{"compound": "In2MoO5", "space_group": "P21/c", "method": "DFT-r2SCAN", "magnetic moment [μB/atom]": 0.0}
{"compound": "chalcopyrite BeSnP2(100) slab", "method": "DFT-r2SCAN", "ionization potential [eV]": 5.5}
{"compound": "SrN2 (strontium diazenide)", "space_group": "Immm", "method": "DFT-r2SCAN", "formation energy [eV/atom]": -0.6}
{"compound": "FeSnSe3", "space_group": "P21/m", "method": "r2SCAN+rVV10", "formation energy [eV/atom]": -0.4}
{"compound": "NiHfSe4", "space_group": "P-3m1", "method": "r2SCAN+rVV10", "density [g/cm³]": 7.12, "energy above competing phases [meV/atom]": 25, "cohesive energy [eV/atom]": 4.65, "states at Fermi level [per eV per atom]": 0.23}
{"compound": "AgPtAuO2", "space_group": "C2/m", "method": "DFT-r2SCAN", "volume [Å³/atom]": 14}
{"compound": "Ba2Mn2O5", "space_group": "C2", "method": "DFT-HSE06", "theoretical band gap [eV]": 2.8}
{"compound": "Y2AlSi2", "space_group": "Immm", "experiment": "volume = 20.17 Å³/atom (diffraction)", "method": "DFT-r2SCAN", "volume [Å³/atom]": 20}
{"compound": "Mn2TiO6", "space_group": "Pc", "method": "DFT-r2SCAN", "formation energy [eV/atom]": -2.4}
{"compound": "MnIn2AlO6", "space_group": "P-6m2", "method": "DFT-r2SCAN", "shear modulus [GPa]": 82, "Young's modulus [GPa]": 217}
{"compound": "Fe3CoAl4(021) slab", "space_group": "Cmmm", "method": "DFT-r2SCAN", "work function [eV]": 4.6}
{"compound": "NaNbO3 (sodium niobium oxide)", "space_group": "Fd-3m", "system": "compare: structure", "experiment": "NaNbO3 (Pbcm): volume = 11.92 Å³/atom (diffraction); NaNbO3 (orthorhombic, Pbcm): formation enthalpy = -1287 kJ/mol (298 K)", "method": "DFT (LDA)", "volume in LDA [Å³ per atom]": 13.67, "formation energy in LDA [eV per atom]": -2.680}
{"compound": "NbSbS3(103) slab", "space_group": "Pnma", "method": "r2SCAN+rVV10", "surface energy [J/m2]": 0.4}
{"compound": "boric oxide-II", "system": "compare: structure", "experiment": "B2O3 (phase not stated): band gap = 9.0 eV", "method": "DFT (LDA)", "theoretical band gap in LDA [eV]": 8.56}
{"compound": "YAl3N4", "space_group": "P63mc", "method": "DFT-r2SCAN", "volume [Å³/atom]": 12}
{"compound": "ZnGa2SiS6", "space_group": "Cc", "method": "r2SCAN+rVV10", "formation energy [eV/atom]": -0.7}
{"compound": "CuAl2O4 (copper aluminate)", "space_group": "Imma", "system": "double counting: following, bands: pbesol, kelvin: 600", "method": "PBEsol+DMFT at 600 K with no U on the anions", "magnetic ions' share of the states at the poorer edge of the gap by DMFT, taken as 0 if there is no gap or a wide band sets it [%]": 38}
{"compound": "Y2TaS5", "space_group": "P-3", "method": "r2SCAN+rVV10", "volume [Å³/atom]": 23}
{"compound": "Sc3Co3RuPd2In3", "space_group": "Imm2", "system": "double counting: fixed, bands: r2scan, kelvin: 600", "method": "r2SCAN+DMFT at 600 K with a fixed double counting", "magnetic ions' share of the states at the poorer edge of the gap by DMFT, taken as 0 if there is no gap or a wide band sets it [%]": 0.00}
{"compound": "MnNb2S4", "space_group": "P-3m1", "method": "DFT-HSE06", "theoretical band gap [eV]": 0.0}
{"compound": "Sr3RuO5", "space_group": "Immm", "method": "DFT-r2SCAN", "formation energy [eV/atom]": -2.4}
{"compound": "Li6Ni2CuN3", "space_group": "P-31m", "method": "DFT-r2SCAN", "remark": "the magnetic order is undecided", "magnetic moment [μB/atom]": 0.0}
{"compound": "NbSn2Bi", "space_group": "Pbcm", "method": "r2SCAN+rVV10", "density [g/cm³]": 9.08, "energy above competing phases [meV/atom]": 84, "cohesive energy [eV/atom]": 4.10, "states at Fermi level [per eV per atom]": 0.27}
{"compound": "Ti5Si2O", "space_group": "C2/m", "method": "DFT-r2SCAN", "formation energy [eV/atom]": -1.2}